Calculated properties

Compound; Space group; System; experimental value; Theory; Result
Ga2Al3P3As2; R3m; +2.25% uniaxial strain along [0001]; -; PBE; "cell parameter a 3.942 Å; length of lattice vector c 49.58 Å; theoretical density 3.458 g/cc; ⟨dNN⟩ 2.425 Å; shortest As–neighbor distance in the first coordination shell 2.449 Å; distance from arsenic to the furthest atom in its first coordination sphere 2.521 Å"
In8WSSe6; P3m1; -; -; rVV10; "cell parameter a 4.058 Å; length of lattice vector c 32.97 Å; theoretical density 5.681 g/cc; ⟨dNN⟩ 2.680 Å"
ScInN2; R-3m; -0.75% uniaxial strain along [0001]; -; PBE; "cell parameter a 3.288 Å; length of lattice vector c 15.63 Å; theoretical density 6.393 g/cc; ⟨dNN⟩ 2.282 Å; shortest Sc–neighbor distance in the first coordination shell 2.262 Å; distance from scandium to the furthest atom in its first coordination sphere 2.262 Å"
InAuO; Cmme; P = 6 GPa; -; PBE; "cell parameter a 6.225 Å; b lattice parameter 8.630 Å; length of lattice vector c 4.179 Å; theoretical density 9.697 g/cc; ⟨dNN⟩ 2.118 Å; shortest In–neighbor distance in the first coordination shell 2.297 Å"
ordered Ga1.5Al0.5NAs; Cmm2; ε_biax = +0.5% in the (001) plane; -; PBEsol; "cell parameter a 7.149 Å; b lattice parameter 7.225 Å; length of lattice vector c 5.043 Å; theoretical density 5.279 g/cc; ⟨dNN⟩ 2.104 Å; shortest Ga–neighbor distance in the first coordination shell 2.071 Å"
CuGaO2 (copper gallium oxide); Cmc21; P = 2.5 GPa; CuGaO2 (R-3m) at ambient pressure: density = 6.034 g/cm³ (X-ray); PBEsol; "cell parameter a 3.145 Å; b lattice parameter 5.844 Å; length of lattice vector c 9.694 Å; theoretical density 6.161 g/cc; ⟨dNN⟩ 1.868 Å; shortest O–neighbor distance in the first coordination shell 1.825 Å"
ZnSnP2; Fdd2; I-42d order; ZnSnP2 (chalcopyrite, I-42d): density = 4.53 g/cm³ (from lattice constants); LDA; "cell parameter a 7.891 Å; b lattice parameter 7.893 Å; length of lattice vector c 11.19 Å; theoretical density 4.688 g/cc; ⟨dNN⟩ 2.381 Å"
LiMgVO4; Cmcm; -; a = 5.628, b = 8.612, c = 6.238 Å (293 K, diffraction, on the paper's own axes); PBE+U; "cell parameter a 5.707 Å; b lattice parameter 8.696 Å; length of lattice vector c 6.292 Å"
Pb3P2As4Cl4; P3m1; P = 2 GPa; -; rev-vdW-DF2; "cell parameter a 6.284 Å; length of lattice vector c 9.387 Å; theoretical density 5.820 g/cc; ⟨dNN⟩ 2.407 Å; shortest Cl–neighbor distance in the first coordination shell 2.137 Å; distance from chlorine to the furthest atom in its first coordination sphere 2.598 Å"
ordered Si0.5Ge0.5; P3m1; +1.5% uniaxial deformation along [0001]; -; PBEsol; "cell parameter a 3.906 Å; length of lattice vector c 19.67 Å; theoretical density 3.860 g/cc; ⟨dNN⟩ 2.403 Å; shortest Si–neighbor distance in the first coordination shell 2.388 Å; distance from silicon to the furthest atom in its first coordination sphere 2.439 Å"
ordered Ba0.5Sr0.5TiO3; Amm2; -1% uniaxial deformation along [100]; -; PBEsol; "cell parameter a 7.766 Å; b lattice parameter 5.607 Å; length of lattice vector c 5.624 Å; theoretical density 5.651 g/cc; ⟨dNN⟩ 2.055 Å; shortest Ba–neighbor distance in the first coordination shell 2.743 Å"
MgHgZnTe3; Imm2; -1% uniaxial deformation along [010]; -; PBEsol; "cell parameter a 4.463 Å; b lattice parameter 4.436 Å; length of lattice vector c 19.19 Å; theoretical density 5.883 g/cc; ⟨dNN⟩ 2.713 Å; shortest Zn–neighbor distance in the first coordination shell 2.650 Å"
ordered SrHf0.5Ti0.5O3; I4/m; ε_biax = -0.5% in the (001) plane; -; PBEsol; "cell parameter a 5.583 Å; length of lattice vector c 8.091 Å; theoretical density 6.552 g/cc; ⟨dNN⟩ 2.094 Å; shortest O–neighbor distance in the first coordination shell 1.953 Å; distance from oxygen to the furthest atom in its first coordination sphere 2.072 Å"
24R-silicon carbide; R3m; ε_biax = +0.8% in the (10-10) plane; "unstrained SiC (21R, R3m): a = 3.073, c = 52.78 Å; unstrained SiC (2H, P63mc): density = 3.214 g/cm³"; PBE; "cell parameter a 3.096 Å; length of lattice vector c 61.21 Å; theoretical density 3.129 g/cc; ⟨dNN⟩ 1.898 Å; shortest C–neighbor distance in the first coordination shell 1.897 Å; distance from carbon to the furthest atom in its first coordination sphere 1.916 Å"
LuCoGa5; P4/mmm; -1% uniaxial deformation along [001]; unstrained LuCoGa5 (HoCoGa5-type tetragonal, P4/mmm): a = 4.184, c = 6.718 Å (single crystal); PBE; "cell parameter a 4.208 Å; length of lattice vector c 6.684 Å; theoretical density 8.171 g/cc; ⟨dNN⟩ 2.602 Å; shortest Co–neighbor distance in the first coordination shell 2.466 Å; distance from cobalt to the furthest atom in its first coordination sphere 2.466 Å"
alpha-quartz silicon dioxide; -; ε_biax = +1.6% in the (0001) plane; unstrained SiO2 (quartz, P3121): a = 4.916, c = 5.405 Å, density = 2.648 g/cm³ (single crystal, 298 K); PBE; "cell parameter a 5.110 Å; length of lattice vector c 5.500 Å; theoretical density 2.407 g/cc; ⟨dNN⟩ 1.626 Å; shortest Si–neighbor distance in the first coordination shell 1.626 Å; distance from silicon to the furthest atom in its first coordination sphere 1.628 Å"